DFT results

Compound & Symmetry & Case & measured & Theory & Remark & Result \\
\hline
Ag5Cu3 & P4/mmm, #123 & - & - & SOGGA & - & electronic DOS in a window of about ±0.4 eV centered on the Fermi energy 0.296 states/eV per atom \\
Hf2TaS5Te & P3m1, #156 & Cl substituting for S (site 4 of 5), site fraction 1/20 & - & rVV10 & - & substitutional energy -0.04 eV \\
Ra2Si(111) surface & Fm-3m, #225 & d_slab = 9.3 Å & - & HLE17 & - & IP 2.13 eV \\
Ge10Si5C & P1 & neutral Si vacancy (site 1 of 5), 32-atom cell, from the pure elements & - & DFT (r2SCAN) & - & ΔE_f 2.60 eV \\
Nb2AsP & C2, #5 & neutral vacant Nb site (site 2 of 4), 36-atom supercell, elemental reference states & - & AM05 & doubtful: it includes the strain energy of another functional's geometry & ΔE_f 4.46 eV \\
NaSrRhF6 & P312, #149 & neutral vacant F site, 27-atom host supercell & - & DFT (PBEsol) & - & net spin magnetisation per cell 1 Bohr magnetons; maximum local spin moment 0.602 Bohr magnetons \\
Mg2NbRh4In & P4/mmm, #123 & Ni substituting for Rh, site fraction 1/16 & - & DFT (r2SCAN) & - & lattice constant a 4.377 Å; c lattice constant 6.404 Å; average of the 14 shortest interatomic distances from the doping site 2.877 Å; change in cell volume per atom -0.384 % \\
NbW2ReSe8 & Imm2 & neutral Se vacancy (site 4 of 4), 24-atom cell, from the pure elements & - & rev-vdW-DF2 & doubtful: it includes the strain energy of another functional's geometry & ΔE_f 2.81 eV \\
BaNiRuGe2(100) surface & I-4m2, #119 & d_slab = 4.0 Å & - & r²SCAN+rVV10 & - & surface energy 1.41 J m⁻² \\
TaRe3S4Te4 & R3m & In substituting for Ta, 1 in 4 & - & PET-OMAD-S (machine-learned potential) & - & substitutional energy 2.68 eV \\
ZrMo2B4 & Immm, #71 & - & - & hybrid DFT (HSE06) & - & electronic DOS in a window of about ±0.2 eV centered on the Fermi energy 0.281 states/eV per atom \\
TaNb6C2N5 & P-6m2 & - & - & SevenNet-0 (machine-learned potential) & - & c44 108.4 GPa; Poisson's ratio (Hill) 0.296 \\
Cu2InSe2S & Cc & - & - & DFT (PBEsol) & - & Debye temperature (elastic) 234.3 K \\
SrCa5Mg4 & P4/mmm & Hf substituting for Ca (site 2 of 3), 1 in 20 & - & PET-MAD-S 1.6 (machine-learned potential) & - & substitutional energy 1.85 eV \\
Hf2TiC3 & P-3m1 & - & - & DFT (LDA) & - & electronic DOS in a window of about ±0.4 eV centered on the Fermi energy 0.167 states/eV per atom \\
YAuSi(11-20) surface & P-6m2, #187 & d_slab = 6.4 Å & - & r²SCAN+SOC & - & E_vac − E_F 4.19 eV \\
B2NP(110) surface & Pmc21, #26 & d_slab = 10.0 Å & - & DFT (r2SCAN) & - & surface energy 0.44 J m⁻² \\
VPd11(010) surface & Cmmm, #65 & d_slab = 5.8 Å & - & HSEsol & - & electronic DOS in a window of about ±0.2 eV centered on the Fermi energy 0.726 states/eV per atom \\
LaPtSn & P31m & neutral Pt vacancy (next to 3 La and 6 Sn), 27-atom cell & - & DFT (PBEsol) & - & electronic DOS in a window of about ±0.4 eV centered on the Fermi energy 0.455 states/eV per atom \\
Ti3FeIr2 & P4/mmm & (101) surface, 5.6 Å film & - & DFT (PBEsol) & - & E_vac − E_F 3.89 eV \\
In6GaTe6Se & Cm, #8 & neutral vacant Te site (site 4 of 6), 42-atom supercell, elemental reference states & - & hybrid DFT (HSE06) & doubtful: it includes the strain energy of another functional's geometry & ΔE_f 0.89 eV \\
BeZn3Se3S & R3m, #160 & - & - & DFT (r2SCAN) & - & average volume per atom 20.5 Å^3/atom \\
SnGe5 & P-4m2, #115 & P substituting for Ge (site 3 of 6), site fraction 1/20 & - & DFT (PBEsol) & - & electronic DOS in a window of about ±0.4 eV centered on the Fermi energy 0.170 states/eV per atom \\
AsSe2 & - & neutral Se vacancy (next to 1 As) in a sheet, 30-atom cell & - & DFT (PBEsol) & - & electron affinity (EA) 4.09 eV \\
Hf2S3Se & Pm, #6 & atomically thin sheet, 2-layer stack & - & HISS+SOC & - & average electron effective mass 0.41 m_0 \\
Hf4Fe2PdPtSb4 & I-4, #82 & - & - & r²SCAN+rVV10 & - & computed E_g 1.09 eV \\
TiNiGe2(100) surface & P4/nmm, #129 & d_slab = 5.5 Å & - & DFT (r2SCAN) & - & electronic DOS in a window of about ±0.2 eV centered on the Fermi energy 0.696 states/eV per atom \\
Cr2AgS4 & I41/amd & neutral S-on-Cr antisite, 28-atom cell & - & DFT (r2SCAN) & - & electronic DOS in a window of about ±0.4 eV centered on the Fermi energy 0.325 states/eV per atom; spin polarization around the Fermi energy 60.58 %; net spin magnetisation per cell 18.23 Bohr magnetons; maximum local spin moment 2.891 Bohr magnetons \\
HfNb2Se6 & - & Ta substituting for Nb in a sheet, site fraction 1/6 & - & DFT (r2SCAN) & - & lattice constant a 3.618 Å; lattice constant b 18.83 Å; change in the in-plane area per atom 0.908 % \\
Pt7Cu & Fm-3m, #225 & Rh substituting for Cu, site fraction 1/4 & - & DFT (r2SCAN) & doubtful & electronic DOS in a window of about ±0.4 eV centered on the Fermi energy 1.260 states/eV per atom \\
RhZnSb & F-43m & neutral Zn vacancy, 24-atom cell & - & DFT (r2SCAN) & - & electronic DOS in a window of about ±0.4 eV centered on the Fermi energy 0.522 states/eV per atom \\
barium digermanide & Cmmm, #65 & - & BaGe2 (I41/amd): volume 27.93 Å³/atom (diffraction) & DFT (r2SCAN) & - & average volume per atom 28.6 Å^3/atom \\